First-principles data

With revPBE+D3, we obtain for Pr3Ga3Ge2O10S3 in #190 a unit-cell edge length a of 10.123 Å and a c of 7.397 Å. Measurements on CsGdHgSe3 (Cmcm) find a volume of 31.44 Å³/atom (153 K, diffraction). Calculations on CsGdHgSe3 in #63 with BLYP yield a cell volume per atom of 36 A^3/atom. Experimentally, Ag8SnSe6 (Pmn21) has a = 11.07 Å (β', 298 K, on the paper's own axes). With HSE06+D3, we obtain for low-temperature argyrodite Ag8SnSe6 (remark: it relaxed far from the starting structure) a unit-cell edge length a of 7.855 Å, a lattice constant b of 7.695 Å and a c of 10.864 Å. Measurements on SiB6 (phase not stated) find a formation enthalpy of -122 kJ/mol. With PBE0, we obtain for SiB6 in Pm-3m an E_f of 0.5 eV/atom. In the lab, BiSI (Pnma) shows a formation enthalpy of -121.2 kJ/mol (powder, 298 K, EMF with an ionic-liquid electrolyte). Calculations on demicheleite-(I) (bismuth sulfoiodide) with BLYP (remark: it relaxed far from the starting structure) yield an E_f of -0.4 eV/atom. Calculations on columbite nickel niobate with r2SCAN yield an E_f of -2.6 eV/atom. As measured, YbTe (Fm-3m) has a zone-centre TO phonon of 98 cm⁻¹ (IR). Calculations on ytterbium telluride in #225 with vdW-DF2 yield a TO phonon frequency at Γ of 92.9 cm⁻¹. As measured, MgCu2 (Fd-3m) has a = 7.021 Å (diffraction). With SCAN, we obtain for MgCu2 in Fd-3m a unit-cell edge length a of 6.912 Å. In experiments on VN (Fm-3m), the bulk modulus is 267.7 GPa (film, from elastic constants measured by line-focus acoustic microscopy). Calculations on rock-salt vanadium nitride with vdW-DF-cx yield a K_0 of 340 GPa. Calculations on B3 aluminum phosphide with MS2 yield a cell volume per atom of 20 A^3/atom. Calculations on Bi2MoO6 in P21/c with r2SCAN+D3 (remark: D3 may have made this false) yield an E_f of -1.8 eV/atom. As measured, NaNO2 (Imm2) has a = 3.642, b = 5.375, c = 5.653 Å (diffraction, on the paper's own axes). Calculations on ferroelectric sodium nitrite with r2SCAN0 yield a unit-cell edge length a of 3.477 Å, a lattice constant b of 5.346 Å and a c of 5.492 Å. Measurements on PdS (P42/m) find a formation enthalpy of -75 kJ/mol. Calculations on vysotskite (palladium sulfide) in #84 with revPBE+D3 yield an E_f of -0.4 eV/atom. As measured, YAlO3 (Pnma) has a bulk modulus of 192 GPa (isothermal equation of state from diffraction to 8.8 GPa). With HSE06, we obtain for YAP (yttrium orthoaluminate) a K_0 of 210 GPa. Experimentally, TiO2 (P42/mnm) has a smallest direct gap of 3.2 eV (rutile). With B3LYP, we obtain for rutile TiO2 in P42/mnm (on the r2SCAN structure) a calculated smallest direct gap of 3.66 eV. Measurements on Y5Si3 (P63/mcm) find a = 8.403, c = 6.303 Å. Calculations on Mn5Si3-type Y5Si3 with vdW-DF2 yield a unit-cell edge length a of 8.556 Å and a c of 6.513 Å. As measured, TmCd (Pm-3m) has a = 3.663 Å (CsCl type, 298 K). With HSE06, we obtain for CsCl-type TmCd a unit-cell edge length a of 3.690 Å. When CaMn2O4 (Pbcm) is measured, the volume is 10.91 Å³/atom (300 K, diffraction). Calculations on CaMn2O4 marokite with rev-vdW-DF2 yield a cell volume per atom of 11 A^3/atom. As measured, PbCrO4 (P21/c) has a volume of 14.62 Å³/atom (diffraction). Calculations on monazite-type lead chromate with HSE06 yield a cell volume per atom of 15 A^3/atom. In the lab, Sn (Fd-3m) shows a bulk modulus of 42.5 GPa (semiconducting form). With HSE06+D3, we obtain for alpha-Sn in Fd-3m a K_0 of 49 GPa. In experiments on CsPbI2Br (P21/m), the volume is 48.16 Å³/atom (295 K, diffraction). Calculations on CsPbI2Br in Pnma with RPBE yield a cell volume per atom of 51 A^3/atom. With r2SCAN, we obtain for Bi6Cu3S10I in Pnma an E_f of -0.4 eV/atom. Measurements on BP (F-43m) find a bulk modulus of 174 GPa (diamond-like). With optB88-vdW, we obtain for zinc-blende boron phosphide in #216 a K_0 of 161 GPa. Calculations on paramelaconite (Cu4O3) with vdW-DF3-opt2 yield an E_f of -0.6 eV/atom.